Computed values

crystal & symmetry & system & theory & remark & result & observed \\
\hline
SnPbSr$_2$O$_6$ & P2$_1$/c & $\mathrm{Sb_{Pb}}$, substituted fraction x = 1/4 & PBEsol & - & substitution energy E$_{sub}$ -2.03 eV & - \\
Ba2GaAl4Si3 & P-4m2 & neutral Ba-on-Ga antisite, 40-atom cell & HSE06 & - & density of electronic states g(E) within roughly 0.4 eV on either side of the Fermi level 0.369 states/eV per atom & - \\
tetragonal lead titanate & P4mm & $\mathrm{Sr_{Ti}}$, substituted fraction x = 1/8 & HSE06 & - & calculated largest spacing between adjacent energy levels near the Fermi level 3.117 eV; calculated E$_{LUMO}$ − E$_{HOMO}$ 0.000 eV & - \\
Ga$_2$ZnMg$_6$ & P-62m & - & MS2 & - & density of electronic states g(E) within roughly 0.4 eV on either side of the Fermi level 0.384 states/eV per atom & - \\
zirconium disilicide & P2$_1$/m & - & PET-OMAD-S (machine-learned potential) & - & average volume per atom 16.3 A^3/atom & ZrSi2 (Cmcm): volume 16.79 Å³/atom (diffraction) \\
NaAcTe2 & R-3m & neutral Li interstitial, 28-atom cell & HSEsol & - & calculated largest spacing between adjacent energy levels near the Fermi level 2.014 eV; largest on-site spin moment 0.087 μB & - \\
InBiTe$_3$ & P-1 & $\mathrm{V_{Te}}^{0}$ (next to 1 In), 30-atom host supercell & r2SCAN+D3(BJ) & - & mean outward displacement of first-shell atoms from the defect site -0.648 Å; largest atomic shift in the host crystal 0.742 Å & - \\
MoWSnS$_6$ & Cm & - & rev-vdW-DF2 & doubtful & hole effective mass m$_h$* harmonically averaged over directions 1.300 mₑ & - \\
CuNi$_2$Mo(110) & P4/mmm & 7.3-Å-thick slab & r²SCAN & - & mean nearest-neighbor separation 2.459 Å; z$_{max}$ − z$_{min}$ of the slab's atomic positions 5.456 Å; shortest interatomic contact 2.426 Å & - \\
Zn$_3$Cd$_2$MgSe$_6$ & Cm & $\mathrm{V_{Zn}}^{0}$ (site 3 of 3), 36-atom host supercell & RS-DDH & - & calculated largest spacing between adjacent energy levels near the Fermi level 1.690 eV; cell spin magnetic moment 2 μB; largest on-site spin moment 0.254 μB & - \\
NbHf$_2$TiTe$_8$ & P1 & $\mathrm{Br_{Te}}$ (site 8 of 8), substituted fraction x = 1/16 & LDA & - & density of electronic states g(E) within roughly 0.4 eV on either side of the Fermi level 0.538 states/eV per atom & - \\
Pd$_2$Pt$_3$ & - & film with its surfaces parallel to the (110) planes, thickness ≈ 8 Å, indexed as {100} in the underlying cubic cell & HSE06 & - & E$_{vac}$ − E$_F$ 5.45 eV & - \\
AlB2-type manganese diboride & - & $\mathrm{Se_{B}}$, substituted fraction x = 1/16 & PBEsol & - & density of electronic states g(E) within roughly 0.4 eV on either side of the Fermi level 0.445 states/eV per atom; spin polarization P close to the Fermi level -0.30 %; cell spin magnetic moment 0.177 μB; largest on-site spin moment 2.080 μB & - \\
Au$_3$SrBa$_2$O$_6$ & C2/m & - & MACE-MPA-0 (machine-learned potential) & - & polycrystalline transverse sound velocity 1.517 km s⁻¹; Θ$_D$ (elastic) 179.5 K & - \\
Cu$_2$RuTi$_3$ & P4/mmm & $\mathrm{V_{Ru}}^{0}$, 24-atom host supercell & N12 & doubtful & cell spin magnetic moment 3.611 μB & - \\
PtFe$_3$N & Pm-3m & - & r²SCAN & - & net magnetic moment μ 1.76 μB/atom & saturation moment per atom 1.58 μB (fcc) \\